DFT results

| Compound | Symmetry | Case | Functional | Theoretical minimum direct energy gap [eV] | expt. |
|---|---|---|---|---|---|
| hexagonal GaN | - | - | PBE+D3 | 1.764 | band gap 3.5 eV (wurtzite) |
| WSeTe | P-3m1 | 2D form, layer count 3 | GLLB-SC | 0.806 | - |
| tetragonal ZrO2 | - | (100) surface plane, 9.0 Å thick film | HSE06@PBE | 4.995 | ZrO2 (tetragonal, P42/nmc): smallest direct gap 5.87 eV (film, nanostructure, 5 nm layers in Al2O3 nanolaminate, Al2O3 absorption subtracted, optical transmission and reflection) |
| rock-salt MgO | - | (110) surface plane, 10.5 Å thick film | HSE06@PBE | 3.623 | bulk MgO (Fm-3m): band gap 7.8 eV (direct) |